Simulation summary

- 27R-SiC (R3m), +1.6% biaxial strain in the (0001) plane, other dimensions held: r2SCAN calculated energy gap 2.3 eV [measured: unstrained SiC (hexagonal, P63mc): band gap 2.86 eV (single crystal, 300 K, indirect, optical absorption)]
- hexagonal Ru6ZnGaSn4 intermetallic (P6/mmm, no. 191): BLYP+SOC calculated energy gap 0.0 eV
- trigonal LiCdSBr (P3m1, no. 156): MN12-SX calculated energy gap 2.8 eV
- rock-salt gallium(III) nitride, under biaxial strain of -1% in the (111) plane: HSE06 calculated energy gap 2.0 eV [measured: unstrained GaN (wurtzite, P63mc): band gap 3.4 eV (optical)]
- K3GeSe3 (C2/m), -1.2% biaxial strain in the (010) plane: HSE06 calculated energy gap 2.9 eV
- CuGeF6 (P-1), -0.5% biaxial strain in the (001) plane: HSE06 calculated energy gap 4.5 eV
- tetragonal K2TeCl4I2 (I4/m, no. 87): vdW-DF3-opt2 calculated energy gap 2.0 eV
- orthorhombic Mg2CdIr9 intermetallic (Imm2, no. 44): r²SCAN+rVV10 calculated energy gap 0.0 eV
- tetragonal Cs2KZrOH5 (I4mm, no. 107), uniaxial strain ε = -0.5% along [100]: DD-RSH-CAM+SOC calculated energy gap 4.7 eV
- WCo (Pmma), +0.75% biaxial strain in the (001) plane: r2SCAN calculated energy gap 0.0 eV
- tetragonal ZrWCoSi2 (zirconium tungsten cobalt silicide) (I-4m2, no. 119), under biaxial strain of +3% in the (110) plane: HSE06 calculated energy gap 0.0 eV
- Ti2WIn (P4/mmm), +1% uniaxial strain along [110]: HSE06 calculated energy gap 0.0 eV
- orthorhombic Cu2SiO3 (Cmc21, no. 36), under biaxial strain of -1.6% in the (100) plane: HSE06+D3(BJ) calculated energy gap 2.9 eV
- tetragonal Tl2HSCl (P4mm, no. 99): HSE06 calculated energy gap 2.1 eV
- orthorhombic Al2BAs2Sb (Imm2, no. 44), with the lattice vectors of Ga2BAs2Sb: HISS+SOC calculated energy gap 1.6 eV
- orthorhombic In2BiSbS6 (Pmn21, no. 31): DSH calculated energy gap 2.4 eV
- cubic PdAg7 intermetallic (Fm-3m, no. 225): TPSS calculated energy gap 0.0 eV
- antiperovskite La3InO, under an applied pressure of 1.5 GPa: HSE06 calculated energy gap 0.0 eV [measured: La3InO (perovskite, Pm-3m) at ambient pressure: band gap 0 eV (a metal, no gap)]
- tetragonal K3O4Cl (I4/mmm, no. 139): HSE06 calculated energy gap 0.0 eV
- hexagonal Sr2Cu2PAs (P-6m2, no. 187): HSE06 (remark: doubtful) calculated energy gap 0.6 eV
- monoclinic Zn2Sn2As3Sb (C2, no. 5), (001) in-plane biaxial strain of -2.4%, no out-of-plane cell relaxation: HSE06 calculated energy gap 0.7 eV
- orthorhombic Zn3TeS2 (I212121, no. 24): HISS calculated energy gap 2.5 eV
- tetragonal TaPd2Al intermetallic (P4/mmm, no. 123): r2SCAN calculated energy gap 0.0 eV
- 2H-molybdenum ditelluride, (0001) in-plane biaxial strain of -3%, no out-of-plane cell relaxation: HSE06 calculated energy gap 1.1 eV [measured: unstrained MoTe2 (2H, P63/mmc): band gap 1.0 eV (bulk, indirect)]
- trigonal Sn2Ge7Si3 (P3m1, no. 156), +3% shear, axes [1-100] and [11-20]: HSE06 calculated energy gap 0.2 eV
- trigonal zinc(II) oxide (P3m1, no. 156): RS-DDH calculated energy gap 2.8 eV [measured: ZnO (phase not stated): band gap 3.37 eV (direct, bulk, approximate)]
- Sn4Ge2Si3C3 (Cm): PBEsol calculated energy gap 0.0 eV
- tetragonal Ca2TeH2 (I4/mmm, no. 139): PBEsol0 calculated energy gap 2.5 eV
- tetragonal SrIr2Ge2 (strontium iridium germanide) (I4/mmm, no. 139): BLYP calculated energy gap 0.0 eV
- trigonal CdZn3S3Te (P3m1, no. 156): HSE06 calculated energy gap 1.1 eV
- tetragonal Ti4Ru intermetallic (I4/m, no. 87): WC calculated energy gap 0.0 eV
- cubic ordered Hf0.5Zr0.5Mn2 (F-43m, no. 216), uniaxial strain ε = +0.5% along [110]: HSE06 calculated energy gap 0.0 eV